Simulation summary

With DFT-PBEsol, we obtain for MnFe₄Pt₅ in P2/m (remark: not the ground state) a mean distance from the Pt site to its 12 nearest neighbours of 2.678 Å.

With DFT-PBE, we obtain for Cs2PtI6 in Fm-3m (remark: doubtful) a hole mass (harmonic mean over directions) of 0.915 m_e.

Calculations on 3C-GaP with DFT-PBE yield an electron effective mass of 0.09 electron masses. Experimentally, it has an electron mass of 0.25 m_e (n-type, cyclotron mass, B along [100], pulsed-field cyclotron resonance).

Calculations on ordered Si₀.₅Ge₀.₅ in R3̄m with DFT (LDA) yield an elastic Debye temperature of 467.6 K.

With HSE06@PBE, we obtain for InGaAl₂Sb₄ in Pmm2 a computed smallest direct gap of 1.219 eV.

Calculations on Ga₂AlP₂As in P3m1 with mBJ yield a hole mass (harmonic mean over directions) of 0.306 m_e.

With DFT-PBE, we obtain for PbSi₂C₂Sn in P3m1 (at the lattice parameters of GeSi₂C₂Sn) a density of states within about 0.2 eV of the Fermi level of 0.258 states/eV per atom.

With DFT-PBE, we obtain for Li2PdIn in F-43m a formation energy of -0.5 eV per atom.

With DFT-PBEsol, we obtain for ZnScAlO₄ in R3m (remark: without LO-TO splitting) a highest zone-center phonon of 777 cm⁻¹.

With GFN1-xTB (tight binding), we obtain for ZrTi3N4 in Cmmm (+1.6% biaxial strain in the (001) plane, other dimensions held) an energy relative to the unstrained cell of 8.873 meV/atom and a mean in-plane stress, positive in tension of 8.187 GPa.

With DFT (LDA), we obtain for W₂MoCrC₄ in Pmm2 (ordered, space group Pmm2, 44% unlike pairs) a density of states within about 0.4 eV of the Fermi level of 0.251 states/eV per atom.

With DFT-PBE, we obtain for Ag₃Cu₃Sn₂ in Pm ([001] axis strained uniaxially by +1%) a computed band gap of 0.0 eV.

With HSE06@PBE, we obtain for wurtzite CdSe in P63mc a computed band gap of 1.5 eV. In experiments on it, the band gap is 1.8 eV (295 K).

With DFT (LDA), we obtain for Fe₄Co₅Pt in Cmmm ([001] axis strained uniaxially by -1%) a magnetic moment of 1.9 μB per atom.

With WC, we obtain for Y₂GaAlN₄ in P3m1 (under an applied pressure of 3 GPa) a volume of 14 Å³ per atom.

Calculations on ZnTe in F-43m with PET-MAD-S 1.6 (machine-learned potential) yield a volume of 29 Å³ per atom. Experimentally, ZnTe (F-43m) has a volume of 28.08 Å³/atom (diffraction).